Calculated properties

- FeBeGe (I4mm): r²SCAN volume 10 Å³ per atom
- NaCaPbInSe4 (C2/c): r²SCAN (remark: without LO-TO splitting) highest zone-center phonon 224 cm⁻¹
- Sr2Ge (Fm-3m): r²SCAN volume 37 Å³ per atom; vs observed: Sr2Ge (Pnma): volume 33.67 Å³/atom (diffraction)
- (103) Bi2Sb surface (No. 139): r2SCAN+rVV10 surface energy 0.4 J/m²
- NaCaMgAlS4 (No. 7): DD-r2SCANH calculated band gap 5.6 eV
- Hg2GeSe4 (No. 121), carriers: holes: PBEsol, with HSE06's band energies acoustic phonons' share of the holes' resistance, to the nearest 5% 0.00 %, holes' density-of-states mass on HSE06's bands 0.37 mₑ
- 1T-palladium disulfide: r²SCAN formation energy -0.2 eV per atom; vs observed: PdS2 (Pbca): formation enthalpy -19 kcal/mol, or -0.275 eV/atom
- GdCuO2 (No. 194): r²SCAN shear modulus 32 GPa, Young's modulus 89 GPa
- (101) Cs9Sc(BO3)4 surface (No. 5): r²SCAN (remark: perhaps lowered by a distortion) surface energy 0.2 J/m²
- Fe3Ir2TeS12 (No. 11): r²SCAN formation energy -0.4 eV per atom
- CH2BN (Pmm2), (031) surface: r2SCAN+rVV10 (remark: may be polar) surface energy 1.7 J/m²
- TiPo2O6 (No. 41): HSE static dielectric constant 57
- L21 Co2ZrSn, double counting: fixed, bands: r2scan, kelvin: 600: r2SCAN+DMFT at 600 K with a fixed double counting resistivity's change with a tenth of the assumed scattering rate 26 %, paramagnet's electronic thermal conductivity at 600 K by DMFT 6.7 W/(m K)
- TbBO3 (C2/c): r²SCAN (remark: 4f moments left out) magnetic moment 0.0 μB per atom
- MoS4 (molybdenum tetrasulfide) (No. 10): r2SCAN+rVV10 formation energy -0.4 eV per atom
- Ta2OsC3 (No. 189): r²SCAN formation energy -0.1 eV per atom